First-principles data

## Ag3Br3Cs2Te (space group P21/m, No. 11)
a learned potential, on a structure that the potential relaxed and DFT didn't results
volume by a learned potential, on a structure that it relaxed and DFT didn't: 30.50 Å³ per atom
formation energy by a learned potential, on a structure that it relaxed and DFT didn't: -1.015 eV per atom
energy above rivals by a learned potential, on a structure that it relaxed and DFT didn't: 39 meV per atom

## tungsten diphosphide (WP2) (space group Pnma, No. 62)
a learned potential, on a structure that the potential relaxed and DFT didn't results
volume by a learned potential, on a structure that it relaxed and DFT didn't: 14.98 Å³ per atom
formation energy by a learned potential, on a structure that it relaxed and DFT didn't: -0.334 eV per atom
energy above rivals by a learned potential, on a structure that it relaxed and DFT didn't: 84 meV per atom
lab value: WP2 (Cmc21): volume = 14.64 Å³/atom (diffraction)

## La2SiAs2 (space group P63/mmc)
a learned potential, on a structure that the potential relaxed and DFT didn't results
volume by a learned potential, on a structure that it relaxed and DFT didn't: 24.97 Å³ per atom
formation energy by a learned potential, on a structure that it relaxed and DFT didn't: -1.143 eV per atom
energy above rivals by a learned potential, on a structure that it relaxed and DFT didn't: 264 meV per atom

## SbSrZr (space group I4/mmm, No. 139)
a learned potential, on a structure that the potential relaxed and DFT didn't results
volume by a learned potential, on a structure that it relaxed and DFT didn't: 28.70 Å³ per atom
formation energy by a learned potential, on a structure that it relaxed and DFT didn't: -0.803 eV per atom
energy above rivals by a learned potential, on a structure that it relaxed and DFT didn't: 126 meV per atom

## MoTcO6 (space group R3)
a learned potential, on a structure that the potential relaxed and DFT didn't results
volume by a learned potential, on a structure that it relaxed and DFT didn't: 12.41 Å³ per atom
formation energy by a learned potential, on a structure that it relaxed and DFT didn't: -1.526 eV per atom
energy above rivals by a learned potential, on a structure that it relaxed and DFT didn't: 104 meV per atom

## Al6Ba (space group P42/mnm, No. 136)
a learned potential, on a structure that the potential relaxed and DFT didn't results
volume by a learned potential, on a structure that it relaxed and DFT didn't: 21.19 Å³ per atom
formation energy by a learned potential, on a structure that it relaxed and DFT didn't: -0.117 eV per atom
energy above rivals by a learned potential, on a structure that it relaxed and DFT didn't: 99 meV per atom

## PtScY2 (space group Pnma, No. 62)
a learned potential, on a structure that the potential relaxed and DFT didn't results
volume by a learned potential, on a structure that it relaxed and DFT didn't: 25.37 Å³ per atom
formation energy by a learned potential, on a structure that it relaxed and DFT didn't: -0.672 eV per atom
energy above rivals by a learned potential, on a structure that it relaxed and DFT didn't: 78 meV per atom